First-principles data

Task: estimate the r²SCAN result for mullite-type Bi2Fe4O9.
Answer: atomic volume 14 Å³ per atom
Experiment gives it a volume of 13.34 Å³/atom (diffraction).

Q: What does BLYP give for 1T-ferrous iodide (remark: it relaxed far from the starting structure)?
A: The ΔE_f is -0.1 eV/atom.
As measured, it has a formation enthalpy of -25 kcal/mol (298 K).

Task: estimate the GGA-PBE result for tetragonal dimolybdenum nitride.
Answer: lattice parameter a 4.252 angstrom and c-axis lattice parameter 8.037 angstrom
Experiment gives it a = 4.204 Å (β, tetragonal).

Task: estimate the GGA-PBEsol result for monoclinic Sr2CaWO6.
Answer: lattice parameter a 5.722 angstrom, cell parameter along the b axis 5.859 angstrom, c-axis lattice parameter 9.969 angstrom and β 125.19 °
In the lab, it shows a = 5.77, b = 5.854 Å (powder X-ray diffraction, on the paper's own axes).

Task: estimate the r²SCAN result for forsterite (dimagnesium silicate).
Answer: ΔE_f -3.1 eV/atom
In experiments on Mg2SiO4 (Pnma), the formation enthalpy is -2174 kJ/mol (298 K).

Task: estimate the LAK result for rock salt zirconium mononitride.
Answer: orientation-averaged shear modulus G 149 GPa, isotropic Young's modulus 373 GPa, isotropic Poisson ratio ν 0.251, C11 520 GPa, C12 114 GPa and C13 114 GPa
As measured, it has a shear modulus of 157 GPa (cubic rocksalt), a Young's modulus of 510 GPa (fcc), a Poisson's ratio of 0.25, a C11 of 471 GPa (rock salt) and a C12 of 88 GPa (rock salt).

Task: estimate the PBE+U result for O3-lithium cobaltate (remark: the highest of several in any direction).
Answer: zone-center LO phonon frequency 664 cm-1

Q: What does B3LYP give for Ruddlesden-Popper Ba3Zr2S7 [P42/mnm, No. 136]?
A: The atomic volume is 28 Å³ per atom.
Measurements on it find a volume of 26.32 Å³/atom (153 K, diffraction).

Q: What does GGA-PBE give for matlockite-type lead bromofluoride?
A: The calculated smallest direct gap is 2.75 eV.

Q: What does HSE06+D3 give for rutile manganese difluoride (remark: D3 may have made this false)?
A: The local spin moment on Mn is 4.25 μB.
Measurements on it find an ordered moment of 5 μB (rutile, for Mn).

Q: What does revTPSS give for Na [Im-3m]?
A: The lattice parameter a is 4.213 angstrom.
In the lab, it shows a = 4.29 Å (bcc, 298 K).

Q: What does GGA-PBE give for barium zinc tungstate [Fm-3m, No. 225]?
A: The ΔE_f is -2.4 eV/atom.